Computed values

Q: What does PBE give for tetragonal TaMnPt₂Sn₂ (space group I4̄2d)?
A: The calculated band gap is 0.00 eV.

Task: estimate the HSE06 result for rhombohedral Li₆Mg₄O₇ (space group R3̄m).
Answer: calculated band gap 6.39 eV

Q: What does HSE06 give for orthorhombic LiCaBi (space group Pnma)?
A: The calculated band gap is 1.03 eV.

Task: estimate the r2SCAN result for perovskite potassium zinc trifluoride.
Answer: calculated band gap 4.64 eV

Q: What does HSEsol give for tetragonal AgAlTe₂ (silver aluminum ditelluride) (space group I4̄2d)?
A: The calculated band gap is 2.09 eV.
Measurements on it find a band gap of 2.27 eV (chalcopyrite, direct).

Task: estimate the HSE06 result for monoclinic Tl₂Au₂P₂Se₆ (space group C2/m).
Answer: calculated band gap 1.61 eV

Q: What does HSEsol give for monoclinic AgBiSn₂Se₄ (space group C2/m)?
A: The calculated band gap is 0.24 eV.

Q: What does r2SCAN+rVV10 give for monoclinic CsTaCl₆ (caesium hexachlorotantalate) (space group C2/c)?
A: The calculated band gap is 3.16 eV.

Q: What does HSE06 give for tetragonal Mg₅BeSb₂N₂ (space group P4/mmm)?
A: The calculated band gap is 0.67 eV.

Q: What does PBE give for orthorhombic ZrIrP (space group Pnma)?
A: The calculated band gap is 0.00 eV.

Task: estimate the HSE06 result for Li5GaO4 (space group Pbca).
Answer: calculated band gap 5.71 eV

Q: What does HSE06 give for Er2Cl3 (space group C2/m) (remark: 4f levels left out)?
A: The calculated band gap is 1.28 eV.

Q: What does HSEsol give for tetragonal BeGaBS₄ (space group I4̄)?
A: The calculated band gap is 3.20 eV.

Q: What does DD-RSH-CAM with spin-orbit coupling give for hexagonal LiBa₂AgAs₂ (space group P6̄m2)?
A: The calculated band gap is 1.02 eV.

Q: What does HSE06 give for rhombohedral Na₄ZnAs₂ (space group R3̄m)?
A: The calculated band gap is 1.21 eV.

Task: estimate the r2SCAN result for Na2Li3B5O10 (space group P21/c).
Answer: calculated band gap 5.90 eV

Task: estimate the r2SCAN+U result for Ba2CoSbO6 (space group P4/mbm).
Answer: calculated band gap 1.47 eV

Q: What does HSE06 give for cubic La₃Pt₃Bi₄ (space group I4̄3d)?
A: The calculated band gap is 0.00 eV.

Q: What does r2SCAN+U give for tetragonal Fe₂HF₇ (space group I4₁md)?
A: The calculated band gap is 3.57 eV.

Task: estimate the r2SCAN result for rhombohedral LuMg₂Rh₄Bi (space group R3̄m).
Answer: calculated band gap 0.00 eV

Q: What does r2SCAN+rVV10 give for monoclinic holmium oxide hydroxide (remark: 4f levels left out)?
A: The calculated band gap is 4.64 eV.

Task: estimate the r2SCAN+rVV10 result for fergusonite yttrium orthoniobate (space group C2/c).
Answer: calculated band gap 4.11 eV
Experiment gives it an optical gap of 4.4 eV (luminescence excitation spectrum).

Task: estimate the HSE06 result for orthorhombic CuGaS₂ (copper thiogallate) (space group Pmc2₁).
Answer: calculated band gap 1.90 eV
Experiment gives CuGaS2 (chalcopyrite, I-42d) a band gap of 2.43 eV.

Task: estimate the HSE06 result for trigonal La₄Sn₂BrCl₃ (space group P3̄m1).
Answer: calculated band gap 0.62 eV

Q: What does r2SCAN+rVV10 give for Tl10Hg3Cl16 (space group I4/m)?
A: The calculated band gap is 2.70 eV.

Task: estimate the r2SCAN result for cubic Mn₃Te₄ (space group Fd3̄m).
Answer: calculated band gap 0.00 eV

Q: What does r2SCAN give for orthorhombic AgMgPtO₄ (space group Imma)?
A: The calculated band gap is 0.46 eV.

Q: What does r2SCAN+rVV10 give for TlAgHgO2 (space group C2/c)?
A: The calculated band gap is 1.82 eV.

Q: What does HSE06 give for tetragonal Mg₃WN₄ (space group I4̄2m)?
A: The calculated band gap is 4.13 eV.

Q: What does HSE06 give for Na2Si3O7 (space group C2/c)?
A: The calculated band gap is 6.82 eV.

Q: What does r2SCAN give for Hg2CdIn (space group C222)?
A: The calculated band gap is 0.00 eV.

Q: What does HSE06 give for Sr2SiS4 (space group P21)?
A: The calculated band gap is 4.09 eV.
Experiment gives Sr2SiS4 (P21/m) an optical gap of 4.35 eV (roughly, the onset of absorption, at an unstated temperature, by diffuse reflectance, on a powder).